Calculated properties

Calculations on AcSn2Br7 [Cmc21] with DFT-HSE06 yield a calculated Eg^dir of 3.86 eV.
Calculations on BaNiAs2 [Pmma] with DFT-HSE06 yield a calculated Eg^dir of 0.58 eV.
Calculations on AuS₂Tl [P4/mbm] with HSEsol yield a calculated Eg^dir of 1.16 eV, a calculated band gap including spin-orbit coupling of 0.34 eV, a D_calc of 7.96 g/cc and an E_hull (compound itself excluded from the hull) of 33 meV/atom.
With r²SCAN+U, we obtain for BaFe₂O₅Sm [P4/mmm] (remark: 4f levels left out) a calculated Eg^dir of 1.02 eV.
Calculations on BiSb [R3m] with DFT-HSE06 yield a calculated Eg^dir of 0.46 eV.
With DFT-HSE06, we obtain for I₃Si [R3̄] a calculated Eg^dir of 3.85 eV.
Calculations on BaCl₄MoRbS [C2/m] with r²SCAN+U+rVV10 yield a calculated Eg^dir of 2.52 eV.
Calculations on Br₆Cs₂InSc [P6̄m2] with DFT-HSE06 yield a calculated Eg^dir of 2.45 eV.
Calculations on pyrite-type O₂Ti [Pa3̄] with DFT-HSE06 yield a calculated Eg^dir of 3.27 eV. When O2Ti (anatase, I41/amd) is measured, the smallest direct gap is 3.5 eV.
With DFT-HSE06, we obtain for orthorhombic BeN₂Si a calculated Eg^dir of 6.67 eV.
Calculations on Br₆Pb₅S₂ [C2/m] with HSE06+D3 yield a calculated Eg^dir of 2.53 eV, a D_calc of 6.71 g/cc and an E_hull (compound itself excluded from the hull) of 19 meV/atom.
With DFT-HSE06, we obtain for LiSrAs [Pnma] a calculated Eg^dir of 1.72 eV.
Calculations on Mo₂O₇Sr [Cmme] with DFT-r2SCAN yield a calculated Eg^dir of 3.83 eV.
Calculations on CoNaNi₃O₈ [P3̄m1] with r²SCAN+rVV10 yield a calculated Eg^dir of 0.78 eV.
With HSEsol, we obtain for AuBeCsS₂ [Cmme] a calculated Eg^dir of 1.88 eV, a calculated band gap including spin-orbit coupling of 1.70 eV, a D_calc of 5.69 g/cc and an E_hull (compound itself excluded from the hull) of 19 meV/atom.
With r²SCAN+U, we obtain for Ca₂CrO₆Os [R3̄] a calculated Eg^dir of 1.62 eV.
With DFT-HSE06, we obtain for HfNNaO [R3̄m] a calculated Eg^dir of 5.15 eV.
Calculations on Ag₅Li₇Se₆ [C2] with DFT-HSE06 yield a calculated Eg^dir of 1.85 eV.
Calculations on As₈Mg₉Sr₃ [P3̄m1] with DFT-HSE06 yield a calculated Eg^dir of 1.56 eV.
With HSEsol, we obtain for CuAlTe2 [I-42d] a calculated Eg^dir of 2.24 eV, a D_calc of 5.35 g/cc and an E_hull (compound itself excluded from the hull) of -70 meV/atom. Experiment gives CuAlTe2 (I-42d) a band gap of 2.06 eV and a density of 5.5 g/cm³ (chalcopyrite).
With r²SCAN+rVV10, we obtain for Cl₅ISn₂Sr [Ama2] a calculated Eg^dir of 2.97 eV.
With DFT-HSE06, we obtain for Br₃Cs₂I₃Pd [P4/mmm] a calculated Eg^dir of 0.50 eV.
With HSEsol, we obtain for K3W2Cl9 [P63/m] a calculated Eg^dir of 2.22 eV, a calculated band gap including spin-orbit coupling of 2.03 eV, a D_calc of 3.71 g/cc and an E_hull (compound itself excluded from the hull) of 20 meV/atom.
With DFT-PBE, we obtain for I₄LuNaO₁₂ [P1] a calculated Eg^dir of 3.53 eV.
With r²SCAN0, we obtain for Be₂O₄Si [R3̄] a calculated Eg^dir of 9.22 eV and a D_calc of 3.02 g/cc. Experiment gives it a band gap of 8.5 eV (single crystal, 300 K, estimate from VUV reflection and luminescence excitation spectra) and a density of 2.99 g/cm³ (phenakite, mineral specific gravity).
With DFT-HSE06, we obtain for S₂Sr [I4/mcm] a calculated Eg^dir of 3.04 eV.
Calculations on Na2CrO4 [Fd-3m] with DFT-r2SCAN yield a calculated Eg^dir of 3.01 eV.
With DFT-r2SCAN, we obtain for AcO₄Pa [Fd3̄m] a calculated Eg^dir of 3.07 eV.
Calculations on Bi₂Ca₂OSr₂ [I4/mmm] with DFT-r2SCAN yield a calculated Eg^dir of 1.27 eV.
Calculations on AgC₂K₂N₂ [P1̄] with DFT-r2SCAN yield a calculated Eg^dir of 2.89 eV.
Calculations on CuITe₂ [P2₁/c] with DFT-PBE yield a calculated Eg^dir of 0.93 eV. Measurements on it find an optical gap of 1.2 eV (single crystal, 298 K, spectral reflectance).
With r²SCAN+rVV10, we obtain for Rb₂S [I4₁/amd] a calculated Eg^dir of 1.27 eV.